Calculated properties

We ran PET-OMAD-S+D3(BJ) (machine-learned potential) on tetragonal ScGaAl$_2$N$_4$ (P-42m) and found that its K$_0$ is 183 GPa.
In experiments on SnO2 (P42/mnm), the volume is 11.92 Å³/atom (diffraction). We ran r²SCAN on rutile SnO2 (P42/mnm) and found that its V/N is 12.1 Å^3/atom.
When cubic MoCo$_2$ (Fd-3m) (under biaxial strain of +2.4% in the (001) plane) is calculated with PBEsol, the magnetic moment is 0.54 μB per atom.
Experimentally, Au3In (Pmmn) has a volume of 17.98 Å³/atom (diffraction). We ran PET-MAD-S 1.6 (machine-learned potential) on Au3In (Pm-3m) and found that its V/N is 18.6 Å^3/atom.
When cubic NaLaSn$_2$O$_6$ (Fm-3m) (under 12 GPa) is calculated with MACE-MPA-0 (machine-learned potential), the V/N is 12.6 Å^3/atom.
We ran LDA on WVC2 (Pmm2) and found that its N(E) within ~0.2 eV of E$_F$ is 0.716 states/eV per atom and its mean Fermi velocity ⟨v$_F$⟩ is 3.066 10⁵ m/s.
We ran PBEsol on NbMo2CrN4 (P2/m) and found that its unit-cell edge length a is 4.870 Å, its b-axis length is 2.829 Å, its lattice constant c is 5.552 Å, its D$_{calc}$ is 8.528 g/cm3, its average nearest-neighbor distance is 2.114 Å and its angle β between the conventional lattice vectors a and c is 90.01 °.
We ran optB88-vdW on monoclinic BiTaSe$_4$ (Cm) and found that its N(E) within ~0.2 eV of E$_F$ is 0.343 states/eV per atom.
We ran PBEsol on Mg4SSe2Te (P3m1) and found that its V/N is 26.8 Å^3/atom.
We ran r²SCAN on tetragonal ordered Sc$_{0.5}$Ga$_{0.5}$N (P4/mmm) and found that its V/N is 10.5 Å^3/atom.
We ran PBE on trigonal Fe$_2$Co$_7$Pd (P3m1) and found that its D$_{calc}$ is 9.048 g/cm3, its average nearest-neighbor distance is 2.476 Å, its unit-cell edge length a is 2.542 Å, its lattice constant c is 20.69 Å and its ⟨d⟩ from the Pd site to its 12 NNs is 2.611 Å.
When rhombohedral InAlSe$_3$ (R-3c) (under 8 GPa) is calculated with mBJ, the calculated E$_g$ (direct) is 1.066 eV.